Computed values

orthorhombic yttrium tungstate / HSE06 / calculated least direct gap: 6.23 eV
Pr3SbO7 [Cmcm] / HSE06 (remark: 4f levels left out) / calculated least direct gap: 4.91 eV
ordered Hg₀.₂₅Zn₀.₇₅O [No. 31] / r²SCANh / calculated least direct gap: 0.89 eV / density: 7.38 g/cm³ / energy above competing phases: 56 meV/atom
alpha-boron trioxide / HSE06 / calculated least direct gap: 8.78 eV
LiSbS₂ [No. 148] / HSE06 / calculated least direct gap: 2.27 eV / calculated band gap with spin-orbit coupling: 1.81 eV
Li₄OCl₂ [No. 139] / HSE06 / calculated least direct gap: 7.09 eV
Y₁₁OsF₃₆ [No. 1] / HSE06 / calculated least direct gap: 3.89 eV
CsAg₃Se₂ [No. 12] / HSE06 / calculated least direct gap: 0.97 eV / calculated band gap with spin-orbit coupling: 0.93 eV
LuAG garnet / HSE06 / calculated least direct gap: 6.65 eV / calculated band gap with spin-orbit coupling: 6.62 eV / density: 6.70 g/cm³ / energy above competing phases: -27 meV/atom [measured: optical gap 7.5 eV (garnet, Ce3+-activated phosphor host), optical gap 7.28 eV (8 K, host exciton peak), density 6.68 g/cm³ (Ce3+-activated phosphor)]
AlC₄N₂H₄Br₃ [No. 15] / HSE06 / calculated least direct gap: 3.67 eV / calculated band gap with spin-orbit coupling: 3.59 eV
Sc₂WO₆ [No. 136] / HSE06 / calculated least direct gap: 3.95 eV / calculated band gap with spin-orbit coupling: 3.86 eV
Zn3InGaO6 [R3m] / HSE06 / calculated least direct gap: 2.80 eV / calculated band gap with spin-orbit coupling: 2.79 eV / density: 6.10 g/cm³ / energy above competing phases: 12 meV/atom [measured: Zn3InGaO6 (amorphous): optical gap 2.95 eV (298 K, nominal target composition, film Zn content differs, Tauc plot)]
Sr₂SBr₂ [No. 164] / r²SCAN+rVV10 / calculated least direct gap: 4.32 eV
CsKGeS2 [C2/m] / HSE06 / calculated least direct gap: 2.70 eV / calculated band gap with spin-orbit coupling: 2.56 eV
Al2SnSe [I-42d] / HSE06 / calculated least direct gap: 1.63 eV / calculated band gap with spin-orbit coupling: 1.53 eV
wolframite-type manganese molybdate / HSE06 / calculated least direct gap: 2.25 eV / calculated band gap with spin-orbit coupling: 2.15 eV
CdGe2O5 [P-1] / HSE06 / calculated least direct gap: 3.71 eV / calculated band gap with spin-orbit coupling: 3.56 eV
K₅BaNbAs₄ [No. 9] / HSE06 / calculated least direct gap: 1.76 eV / calculated band gap with spin-orbit coupling: 1.70 eV
PZO [No. 55] / r2SCAN / calculated least direct gap: 3.27 eV
chalcopyrite Ga₀.₅Al₀.₅As [No. 122] / HSE06 / calculated least direct gap: 2.08 eV / calculated band gap with spin-orbit coupling: 1.97 eV
ordered GeSe₀.₂S₀.₈ [No. 14] / HSE06 / calculated least direct gap: 1.60 eV / calculated band gap with spin-orbit coupling: 1.59 eV
tetragonal rutile tin dioxide / HSE06 / calculated least direct gap: 2.82 eV / calculated band gap with spin-orbit coupling: 2.83 eV [measured: band gap 3.6 eV (bulk), band gap 3.6 eV (300 K, optical)]
La₃Mn₂Sb₃O₁₄ [No. 166] / HSE06 / calculated least direct gap: 2.57 eV / density: 6.34 g/cm³ / energy above competing phases: -21 meV/atom
InSe₂ [No. 12] / HSE06 / calculated least direct gap: 1.19 eV / calculated band gap with spin-orbit coupling: 0.87 eV
ordered CuGa₀.₅Al₀.₅SeS [No. 5] / HSE06 / calculated least direct gap: 2.18 eV / calculated band gap with spin-orbit coupling: 2.16 eV
SrFeTeO₆ [No. 5] / HSE06 / calculated least direct gap: 2.25 eV / calculated band gap with spin-orbit coupling: 2.11 eV / density: 4.96 g/cm³ / energy above competing phases: 50 meV/atom
Ag₂MgSiTe₄ [No. 82] / HSE06 / calculated least direct gap: 1.77 eV
ordered Ga₀.₅Al₀.₅N [No. 156] / r2SCAN / calculated least direct gap: 3.38 eV
AgCuHgSiSe4 [Pc] / HSE06 / calculated least direct gap: 1.00 eV / calculated band gap with spin-orbit coupling: 0.96 eV
lithium chromium titanate [No. 74] / HSE06 / calculated least direct gap: 3.63 eV
BaAl2O4 [P21/c] / HSE06 / calculated least direct gap: 6.03 eV [measured: BaAl2O4 (P63): band gap 5.8 eV (approximate)]
NaNdFeWO₆ [No. 4] / r²SCAN+U (remark: 4f levels left out) / calculated least direct gap: 2.06 eV